First-principles data

Crystal & Symmetry & System & Method & Result & measured \\
\hline
hexagonal ScAuGe & P6$_{3}$mc & - & PBE & volume 19.1 Å³/atom & volume 18.34 Å³/atom (diffraction) \\
tetragonal MoCoRhCu & I-4m2 & - & PBEsol & elastic constant C13 202.1 GPa; elastic constant C33 343.9 GPa; elastic constant C44 131.6 GPa; Drude plasma energy (mean over directions) 4.576 eV; Drude plasma energy (in the basal plane) 5.128 eV; Drude plasma energy (along c) 3.198 eV & - \\
tetragonal dipotassium tetrabromopalladate (K$_{2}$PdBr$_{4}$) & P4/mmm & [001] axis strained uniaxially by +3% & PBEsol & volume 33.7 Å³/atom & unstrained K2PdBr4 (P4/mmm): volume 33.79 Å³/atom (diffraction) \\
trigonal InAl$_{2}$PAs$_{2}$ & P3m1 & - & PET-OMat-S (machine-learned potential) & volume 24.4 Å³/atom & - \\